DFT results

When zirconium monosulfide(10-10) [P63/mmc] (8.7 Å slab) is calculated with r2SCAN meta-GGA, the work function is 3.4 eV.
When a V_Te^{×} center (site 2 of 4) in a sheet of ordered BiSbSe0.5S0.5Te2 (supercell of 20 atoms) is calculated with r²SCAN+D3(BJ) (remark: doubtful), the work function is 5.1 eV.
We ran HSEsol on ordered Sc0.8Al0.2N(100) [C2/m] (4.5 Å slab) and found that its work function is 3.9 eV.
We ran DFT-LDA on molybdenum(110) (17.6 Å slab) and found that its work function is 4.9 eV. Measurements on it find a work function of 4.95 eV ((110) face).
We ran DFT-LDA on the (001) surface of β-FeB [Pnma] (8.0 Å film) and found that its work function is 5.1 eV. When FeB (Pnma) is measured, the work function is 3.6 eV.
When niobium diarsenide(010) [C2/m] (3.4 Å slab) is calculated with GGA-PBE, the work function is 5.0 eV.
When ordered PdGe0.5Si0.5(100) [Pmn21] (6.9 Å slab) is calculated with GGA-PBE, the work function is 4.3 eV.
When a (110)-oriented film of nickel monoaluminide (thickness ≈ 12 Å, Cu substituted for the outermost Al) is calculated with DFT-LDA, the work function is 5.0 eV.
We ran WC on ordered Ta0.5Nb0.5N(10-10) [P-3m1] (7.5 Å slab) and found that its work function is 4.0 eV.
When an ultrathin sheet of PtTiSe2Te2 [Cm] (thickness of 3 layers) is calculated with rev-vdW-DF2 (remark: doubtful), the work function is 4.9 eV.
We ran optB88-vdW on an ultrathin sheet of SnTiS2Se2 [P2/m] (layer count 1) and found that its work function is 6.1 eV.
We ran GGA-PBEsol on a V_Te^{×} center (next to 2 Nd and 4 Te) in a sheet of LaNdTe6 (supercell of 32 atoms) (remark: doubtful) and found that its work function is 5.1 eV.
We ran GGA-PBEsol on the (11-20) surface of TiS [P-6m2] (8.1 Å film) and found that its work function is 3.7 eV.
When the (001) surface of ZrTi2N3 [Immm] (4.6 Å film) is calculated with r2SCAN meta-GGA, the work function is 3.4 eV.
When the (11-20) surface of CoPdNi [P3m1] (6.5 Å film) is calculated with r2SCAN meta-GGA, the work function is 4.5 eV.
When ZrTi3CrN5(110) [I4mm] (8.6 Å slab) is calculated with GGA-PBEsol, the work function is 2.9 eV.